Calculated properties

HSE06@PBE run on AlInN2 (space group Pmma) finished: calculated Eg = 1.66 eV; vs experiment: Al0.5In0.5N (alloy, wurtzite, P63mc): optical gap = 2.56 eV (film, sputtered on sapphire, degenerate n-type 10^20-10^21 cm-3, Burstein-Moss shifted)
WC run on Nb2CSb MAX phase (space group P63/mmc) finished: calculated Eg = 0.00 eV
SCAN run on ordered InSe0.125S0.125Te0.75 (space group Cmm2) finished: calculated Eg = 0.26 eV
B3LYP run on InGa2Al3Sb6 (indium gallium aluminum antimonide) (space group Cm) finished: calculated Eg = 1.40 eV
DFT-PBEsol run on LaNi3Pb2 intermetallic (space group P6/mmm), 4.5 GPa finished: calculated Eg = 0.00 eV
PBE+D3(BJ) run on InGa3O6 (space group R3) finished: calculated Eg = 2.12 eV; vs experiment: In0.5Ga1.5O3 (alloy, monoclinic beta-Ga2O3 type (dominant), C2/m): band gap = 4.55 eV (film)
DFT-PBE run on tetragonal tungsten disilicide, biaxially strained by -2.25% in the (100) plane finished: calculated Eg = 0.00 eV; vs experiment: WSi2 (hexagonal, P6222): band gap = 0.4 eV (film, thermal gap from intrinsic region above 800 K, metastable phase, sheet resistivity vs temperature)
PBEsol+D3(BJ)+SOC run on SbTaC2 (space group R3m) finished: calculated Eg = 0.48 eV